Simulation summary

Crystal & Symmetry & System & Functional & Bulk modulus K [GPa] & experimental value \\
\hline
molybdenum & - & at p = 5 GPa & DFT-PBEsol & 302 & Mo (Im-3m) at ambient pressure: bulk modulus 267 GPa \\
Rb3KCl4 & Pm-3m & - & PET-OMAD-S (machine-learned potential) & 17 & K0.25Rb0.75Cl (alloy, rock salt, Fm-3m): bulk modulus 16.49 GPa (single crystal, 300 K, adiabatic, resonance) \\
zinc-blende GaSb & F-43m & +0.75% uniaxial strain along [111] & DFT-PBEsol & 51 & unstrained GaSb (F-43m): bulk modulus 57 GPa \\
vanadium hemicarbide & P-3m1, No. 164 & - & DFT-PBEsol & 238 & - \\
B6 Hf1 Ti2 & R-3m, No. 166 & - & DFT-PBE & 249 & - \\
hexagonal lanthanum oxysulphide & P-3m1, No. 164 & - & PET-OMAD-S (machine-learned potential) & 94 & - \\
δ′-niobium(III) nitride & - & - & DFT (r2SCAN) & 334 & NbN (hexagonal epsilon-NbN, P63/mmc): bulk modulus 373.3 GPa (ceramic, 300 K, ultrasonic interferometry) \\
rock-salt zirconium(IV) carbide & - & at p = 1.5 GPa & PET-OMAD-S (machine-learned potential) & 229 & ZrC (cubic, Fm-3m) at ambient pressure: bulk modulus 223 GPa (polycrystal, 293 K) \\
cubic barium difluoride & - & - & DFT-PBEsol & 63 & bulk modulus 57.8 GPa (frankdicksonite, single crystal, 298 K, adiabatic) \\
Ta1 V1 & Pm-3m, No. 221 & - & PET-OMAD-S (machine-learned potential) & 170 & - \\
In1 Na1 S2 & R-3m, No. 166 & - & DFT-PBEsol & 51 & - \\
ZnCdSe2 & Cm & - & PET-OMAD-S (machine-learned potential) & 55 & - \\